Calculated properties

Sr₂FeCuSn₄ in Amm2, no. 38 was studied in r²SCAN, where its net magnetic moment μ equals 0.0 μB/atom.
Within r²SCAN, YMgAl2 in P4/mmm (remark: metallic, and in good metals electrons carry most of the heat) is found to have a Pugh's ratio B/G of 1.13, a longitudinal wave velocity of 6.63 km/s, a shear wave velocity of 4.22 km/s, a Debye velocity of 4.64 km/s, a Debye temperature θD of 502 K and a minimum lattice thermal conductivity of 1.1 W m⁻¹ K⁻¹.
Fr₂Zn₂Se₃ in C2/m, no. 12 was studied in HSE, where its computed min. direct gap equals 2.07 eV, its computed E_gap with SO coupling equals 2.00 eV and its computed SOC-corrected minimum direct gap equals 2.00 eV.
Ca₂AlRhO₆ in P2₁/c, no. 14 was studied in r²SCAN, where its dNN(Al–O) equals 1.89 Å, its dNN(Rh–O) equals 1.95 Å and its dNN(Ca–O) equals 2.32 Å.
Within r²SCAN, Ti₃Ni₃Ge₂Si in P-62m, no. 189 is found to have a volume magnetization μ0M of 0.030 T and a spin polarisation at the Fermi level of -36 %.
Within r²SCAN, Hf₂Ni₃PdAl₂ in P-4m2, no. 115 is found to have a number of electrons in occupied 5d states per Hf atom of 3.1, an occupied Hf 5d band center relative to the Fermi level of -3.09 eV, a number of electrons in occupied 3d states per Ni atom of 8.9, an occupied Ni 3d band center relative to the Fermi level of -2.21 eV, a number of electrons in occupied 4d states per Pd atom of 9.2 and an occupied Pd 4d band center relative to the Fermi level of -4.30 eV.
NaSrIrCl6 in P-31c was studied in r2SCAN+rVV10, where its distance to the convex hull equals 72 meV atom⁻¹, its E_coh equals 3.79 eV per atom, its crystallographic density Dx equals 3.76 g cm⁻³ and its energy of formation including the spin-orbit interaction equals -1.731 eV per atom.
Within HSE, CsMnSe₂ in Immm, no. 71 is found to have a computed min. direct gap of 0.57 eV.
YMg₂Cu₉ in P6₃/mmc, no. 194 was studied in r²SCAN, where its intensity reflection coefficient at 450 nm equals 61 %, its intensity reflection coefficient at 550 nm equals 65 %, its intensity reflection coefficient at 633 nm equals 76 % and its intensity reflection coefficient at 650 nm equals 78 %.
BaCaZn2In2 in P-3m1 was studied in r²SCAN, where its ΔEf equals -0.5 eV per atom.
Within r²SCAN, ScGaSn₂ in P4/mmm, no. 123 is found to have a σ_abs/V for a small spherical nanoparticle in water at λ = 400–700 nm of 11 μm²/μm³ and a σ_abs/V for a small spherical nanoparticle in water at λ = 700–1350 nm of 2.5 μm²/μm³.
Within r²SCAN, AlB2-type ZrB2 in P6/mmm is found to have a principal component of the electric field gradient at the zirconium site of 4.17 ×10²¹ V/m², an asymmetry parameter η of the Zr EFG tensor of 0.00, a Zr NQCC (absolute value) of 17.7 MHz, a highest ν_NQR(Zr) of 5.32 MHz, a principal component of the electric field gradient at the boron site of 0.09 ×10²¹ V/m² and an asymmetry parameter η of the B EFG tensor of 0.00. In the lab, it shows a quadrupole coupling of 18.47 MHz (for Zr, for ⁹¹Zr, at room temperature, by nuclear magnetic resonance, on a powder).